Simulation summary

| Formula | Symmetry | System | Method | Net magnetic moment [μB per atom] | experimental value |
|---|---|---|---|---|---|
| L10 NiPt | P4/mmm, no. 123 | - | r2SCAN | 0.6 | Ni0.5Pt0.5 (alloy, Fm-3m): saturation moment per atom = 0.22 μB (average moment per atom) |
| Co2GaGe | Fm-3m, no. 225 | +1.5% axial strain in the [111] direction | SCAN+rVV10 | 0.4 | - |
| MnZn2WO6 | P1, no. 1 | moments aligned ↑↑↓ | r2SCAN | 0.2 | - |
| Sr2MnBr6 | R-3 | on the lattice of Ca2MnBr6 | HSE06 | 0.6 | - |
| Mn2Ga2Si | P-3m1 | -3% biaxial strain in the (0001) plane, other dimensions held | MGGAC | 0.9 | - |
| inverse Heusler Fe2CoSi | F-43m | - | LDA | 1.2 | saturation moment per atom = 1.22 μB (polycrystal, 5 K, SQUID magnetometry at 5 T) |
| LiMgCoPb | F-43m, no. 216 | in the LiMgPtPb lattice | PBEsol | 0.2 | - |
| TiN | P-6m2 | - | WC | 0.2 | - |
| TaCrAl6 | P4/mmm | - | r2SCAN | 0.2 | - |
| Nb3Mn5Co3Zn | P3m1 | +0.75% uniaxial strain along [0001] | PBEsol | 0.1 | - |
| CrSCl (chromium sulfide chloride) | P3m1, no. 156 | at 2 gigapascals | HSE06 | 1.0 | - |
| Ba3Ta2CrO9 | P-3m1, no. 164 | +2% axial strain in the [0001] direction | vdW-DF-cx | 0.1 | - |